Calculated properties

Crystal & Space group & System & Functional & Remark & Result & measured \\
\hline
SrPt4O8 (strontium platinum oxide) & No. 166 & - & DFT (r2SCAN) & - & volume per atom 16 Å³ per atom & - \\
RbNaZrF6 (rubidium sodium zirconium fluoride) & No. 149 & - & DFT (PBEsol) & - & bulk modulus 20 GPa & - \\
LuNbO4 & P2/c & - & WC & doubtful: it includes the strain energy of another functional's geometry & E_f -3.2 eV per atom & - \\
Zr-Rh-In compound Zr3Rh2In3 & No. 189 & - & MS2 & - & volume per atom 20 Å³ per atom & - \\
Ba-Cu-Zn-Ga compound Ba2CuZnGa2 & No. 187 & - & rSCAN & - & density of electronic states g(E) within roughly 0.2 eV on either side of the Fermi level 0.932 states/eV per atom & - \\
AgRhS2 (silver rhodium sulfide) & No. 166 & - & SevenNet-l3i5 (machine-learned potential) & without LO-TO splitting & highest-frequency Γ mode without LO–TO splitting 372 cm-1 & - \\
CoNiAl2 & P4/mmm & - & DFT (PBEsol) & - & E_f -0.6 eV per atom & - \\
PbSn2ZnS4 (lead tin zinc sulfide) & No. 8 & +3% (100) biaxial strain, out-of-plane dimension fixed & DFT (r2SCAN) & - & static dielectric constant 20 & - \\
VOsPt2 & P4/mmm & - & DFT (PBEsol) & - & density of electronic states g(E) within roughly 0.2 eV on either side of the Fermi level 0.891 states/eV per atom; average Fermi velocity 3.591 10⁵ m/s; spin polarisation in the vicinity of the Fermi level 32.30 %; GH 179.4 GPa; E_Hill 452.3 GPa; elastic constant C11 486.6 GPa & - \\
Ag1 Ga1 P2 S2 Se4 & No. 5 & - & PET-OMat-S+D3(BJ) (machine-learned potential) & - & volume per atom 22 Å³ per atom & - \\
V-Mo-Zn compound V2MoZn & No. 71 & - & DFT (r2SCAN) & - & volume per atom 14 Å³ per atom & - \\
ordered TaCuSiAs0.5P0.5 & No. 99 & - & DFT (PBEsol) & - & elastic constant C33 212.8 GPa; elastic constant C44 35.40 GPa; polycrystalline Poisson's ratio ν (Hill average) 0.338; vL (polycrystal) 5.136 km s⁻¹; transverse acoustic velocity vT in polycrystalline form 2.538 km s⁻¹; ΘD (elastic) 350.1 K & - \\
ordered In0.75Ga0.25Bi & No. 215 & - & optB88-vdW & - & density of electronic states g(E) within roughly 0.2 eV on either side of the Fermi level 0.120 states/eV per atom & - \\
Zn4Si (zinc silicide) & No. 229 & - & PET-MAD-S 1.6 (machine-learned potential) & - & bulk modulus 71 GPa & - \\
TiMoSi2 (titanium molybdenum silicide) & No. 12 & - & hybrid DFT (HSE06) & doubtful: it includes the strain energy of another functional's geometry & E_f -0.3 eV per atom & - \\
Cr & Im-3m & - & DFT-LDA & - & volume per atom 11 Å³ per atom & volume = 11.99 Å³/atom (diffraction) \\
Ag1 C2 Cu1 F6 O6 S2 & No. 146 & - & r²SCAN+D3(BJ) & - & volume per atom 13 Å³ per atom & - \\
Ge4 Pb1 Si3 & No. 160 & biaxial ε∥ = -0.75%, (0001) plane & PET-MAD-S 1.6 (machine-learned potential) & - & ΔE vs. the undeformed cell 1.142 meV atom⁻¹; mean in-plane stress σ∥ (positive = tensile) -1.035 GPa & - \\
Cu-Sn compound Cu5Sn2 & No. 123 & - & WC & - & density of electronic states g(E) within roughly 0.2 eV on either side of the Fermi level 0.309 states/eV per atom & - \\
Lu2ZrO5 (lutetium zirconium oxide) & No. 15 & - & AK13 & - & average electron effective mass 2.13 m_0 & - \\
NS & P21/c & at 6 GPa & M06-SX & doubtful: a label or description may not fit the structure that was computed & calculated Eg^dir 3.078 eV & - \\
MgSn3Se4 (magnesium tin selenide) & No. 65 & - & DFT (r2SCAN) & - & E_f -0.6 eV per atom & - \\
ordered RbAu3Se1.5S0.5 & No. 8 & - & DFT (r2SCAN) & - & E_f -0.5 eV per atom & - \\
L12 VPd3 & - & uniaxial strain ∥ [111]: +1.5% & DFT (r2SCAN) & not the ground state & volume per atom 15 Å³ per atom & unstrained VPd3 (I4/mmm): volume = 14.34 Å³/atom (diffraction) \\
Cu2 S3 Si1 & No. 44 & at the lattice parameters of Cu2GeS3 & DFT (r2SCAN) & - & ⟨dNN⟩ 2.208 Å; mean bond length between the Si site and its 4 nearest neighbours 2.209 Å & - \\
CaPb2Te3 & Immm & - & DFT (r2SCAN) & - & direction-averaged hole mass mh (harmonic mean) 0.183 m_0 & - \\
ordered TaGe0.25Si1.75 & No. 25 & - & SevenNet-l3i5 (machine-learned potential) & - & volume per atom 15 Å³ per atom & - \\
CuV2O6 (copper vanadium oxide) & No. 2 & uniaxial strain ∥ [001]: -1% & hybrid DFT (HSE06) & - & lattice parameter along the a axis 3.605 Å; unit-cell parameter b 5.068 Å; lattice parameter c 6.726 Å; ρ 3.695 g/cm³; ⟨dNN⟩ 1.718 Å; shortest V–neighbor distance in the first coordination shell 1.629 Å & CuV2O6 (P-1): a = 3.543 Å (diffraction, on the paper's own axes) \\
Sr2HgO3 (strontium mercury oxide) & No. 166 & - & PET-OMat-S+D3(BJ) (machine-learned potential) & - & softest optical mode frequency at q = 0 (negative if unstable) 43.39 cm-1 & - \\
Ti3C & Immm & - & hybrid DFT (HSE06) & - & density of electronic states g(E) within roughly 0.2 eV on either side of the Fermi level 0.595 states/eV per atom; average Fermi velocity 3.579 10⁵ m/s & - \\
CdSiP2 & I-42d & - & DFT-LDA & - & calculated band-gap energy 1.2 eV & band gap = 2.2 eV (chalcopyrite, 298 K) \\
TaV2W3C3 & P3m1 & on the lattice of TaNb2W3C3 & DFT (PBEsol) & - & ρ(300 K) 18 μΩ cm & - \\